First-principles data

crystal & space group & case & theory & remark & result & measured \\
\hline
CsRb2MgBr5 & Immm & +0.75% biaxial strain in the (100) plane & GGA-PBEsol & - & total energy per atom referenced to zero strain 0.460 meV atom⁻¹; average in-plane normal stress (+ tensile, − compressive) 0.267 GPa & - \\
hexagonal GdInTm & #194 & - & GGA-PBEsol & - & theoretical density 8.913 g/cm³; ⟨d$_{NN}$⟩ 3.165 Å; a-axis lattice constant 5.325 Å; lattice parameter c 6.691 Å; average distance between Tm and its 11 nearest neighbours 3.472 Å; average distance between Gd and its 11 nearest neighbours 3.356 Å & - \\
orthorhombic Cs$_{2}$Li$_{2}$MgS$_{4}$Zn & #21 & - & PET-OMAD-S (machine-learned potential) & - & formation energy from the elements -1.30 eV atom⁻¹ & - \\
CrVO4-type indium orthovanadate & - & +0.75% (100) biaxial strain & DD-r2SCANH & - & theoretical band-gap energy 5.90 eV & - \\
Zn2SnO4 & I-42m & - & GGA-PBEsol & without LO-TO splitting & top zone-centre optical mode 651 cm-1 & Zn2SnO4 (inverse spinel, Fd-3m): highest zone-centre phonon = 667 cm⁻¹ (ceramic, 300 K, Raman spectroscopy) \\
orthorhombic Al$_{6}$As$_{5}$P & #21 & - & HLE17 & - & direction-averaged hole mass m$_{h}$ (harmonic mean) 0.308 m_e & - \\
cubic F$_{6}$GaK$_{2}$Li & #225 & - & GGA-PBEsol & without LO-TO splitting & top zone-centre optical mode 526 cm-1 & - \\
cubic AlCuNiTi & #216 & at 8 gigapascals & BEEF-vdW & - & density of states within about 0.2 eV of the Fermi energy 0.500 states/eV per atom; avg. Fermi velocity v$_{F}$ 3.104 10⁵ m/s & - \\
cubic ORb$_{6}$Te$_{2}$ & #225 & - & GGA-PBEsol & - & static dielectric constant ε$_{0}$ 10.0 & - \\
orthorhombic ordered Mg$_{0.75}$Zn$_{0.25}$O & #25 & +1.5% (001) biaxial strain & GGA-PBEsol & - & mean atomic volume 11.3 A^3/atom & - \\
tetragonal CaCoGe$_{2}$Mn & #119 & +0.5% (001) biaxial strain & PET-OMat-S (machine-learned potential) & without LO-TO splitting & top zone-centre optical mode 278 cm-1 & - \\
Ta3TiVN5 & P3m1 & - & r²SCAN & - & basal-plane ρ$_{e}$-ph at 300 K 29.25 μΩ cm; ρ$_{c}$ (phonon-limited, 300 K) 168.7 μΩ cm; electron-phonon coupling strength λ 0.428; mean free path of electrons at 300 K 12.64 nm & - \\